Computed values

rock-salt silver(I) fluoride (Fm-3m)
functional: r2SCAN+rVV10
volume: 14.6 Å³/atom
measured: volume = 14.89 Å³/atom (diffraction)

ScHf6Pt7Ge7 (R3)
functional: r²SCAN
formation energy: -1.06 eV/atom

germania (I4_1/amd)
functional: HSE06
computed band gap: 4.49 eV
measured: GeO2 (rutile, P42/mnm): band gap = 4.68 eV

AlNbO3 (P-6m2)
functional: r²SCAN
volume: 10.2 Å³/atom

Fe2GaB2 (Cmmm), (101) surface
functional: r²SCAN
work function: 4.59 eV

ScInSe3 (Cmc21)
functional: the study of doping limits (r2SCAN+rVV10, against HSE06's band edges)
n-type doping limit below the conduction-band bottom: -0.29 eV
p-type doping limit above the valence-band top: 0.25 eV

Co2ZrGe (P6_3/mmc)
functional: r²SCAN
formation energy: -0.38 eV/atom

manganese germanium nitride (Pna2_1)
functional: HSE06
computed band gap: 2.81 eV
measured: band gap = 2.5 eV (powder, diffuse reflectance)